DFT results

According to PET-OMAD-S (machine-learned potential), monoclinic hafnia (+3% axial strain in the [010] direction) has a strain energy of 8.068 meV atom⁻¹ and an axial stress under uniaxial loading (tensile positive) of 8.128 GPa.
According to DFT (PBEsol), CuAlMo2Se8 (space group P2) has a N(E) within ~0.4 eV of E_F of 0.573 states/eV per atom.
At the LDA (VWN) level, an ultrathin sheet of FeCoTe₂ (isotropic in-plane strain of +0.75%) (remark: doubtful) shows a N(E) within ~0.2 eV of E_F of 0.608 states/eV per atom.
At the HSE06@PBE level, ilmenite-type calcium tin oxide (-0.5% axial strain in the [0001] direction) shows a calculated band gap of 4.72 eV. In the lab, unstrained CaSnO3 (R-3) shows a band gap of 4.4 eV (powder, optical absorption).